Computed values

crystal  space group  theory  remark  net spin moment [μB per atom]  experimental value
tetragonal Fe-Ni-Be compound FeNi3Be4  P4/mmm  DFT (r2SCAN)  -  0.28  -
YPtAs  P63/mmc  DFT (r2SCAN)  -  0.00  -
KAgBeF5  C2/c  DFT (r2SCAN)  -  0.00  -
rhombohedral tungsten osmium carbide W8Os2C9  R-3m  DFT (r2SCAN)  -  0.00  -
orthorhombic B1 Nb4 Si2 Ta1  Fmmm  DFT (PBE)  -  0.00  -
hexagonal sodium zinc actinium sulfide Na2ZnAc2S5  P6_3mc  r²SCAN+rVV10  -  0.00  -
zircon scandium vanadate  -  r²SCAN+U  -  0.00  -
orthorhombic sodium rhodium phosphide NaRh2P2  Pnma  r²SCAN+rVV10  -  0.00  -
RaWO4  I41/a  DFT (PBE)  -  0.00  -
orthorhombic sodium beryllium germanide Na2BeGe3  Pmma  r²SCAN+rVV10  -  0.00  -
orthorhombic ordered Zr0.5Ti0.5Br2  Pmn2_1  r²SCAN+D3  -  0.00  -
Be5P4N10  Cm  DFT (PBE)  -  0.00  -
orthorhombic lead metastannate (PbSnO3)  Imma  DFT (r2SCAN)  -  0.00  -
hexagonal manganese nickel silicide MnNiSi  P-62m  DFT (PBE)  -  0.99  MnNiSi (Pnma): saturation moment per atom 0.8733 μB (saturation magnetization)
monoclinic mercury(I) oxide (Hg2O)  P2/c  r²SCAN+rVV10  -  0.00  -
cubic cesium silver cobalt fluoride Cs2AgCoF6  Fm-3m  DFT (r2SCAN)  -  0.00  -
monoclinic nickel iron oxide Ni3Fe2O6  C2/m  r²SCAN+U  -  0.36  -
monoclinic lead magnesium tungstate (Pb2MgWO6)  C2/m  DFT (r2SCAN)  -  0.00  -
CdCo4VO8  Cm  r²SCAN+U  the magnetic order is undecided  0.07  -
orthorhombic strontium copper iron oxide Sr2CuFeO4  Fmmm  DFT (PBE)  -  0.00  -
hexagonal Gd-Pt-Pb compound GdPtPb  P-62m  DFT (r2SCAN)  -  0.00  -
defect chalcopyrite cadmium gallium telluride  -  r²SCAN+rVV10  -  0.00  -
cubic cesium tetraiodocadmate (Cs2CdI4)  Fd-3m  r²SCAN+rVV10  -  0.00  -
cubic Zr-Nb compound ZrNb3  Fm-3m  DFT (r2SCAN)  -  0.00  -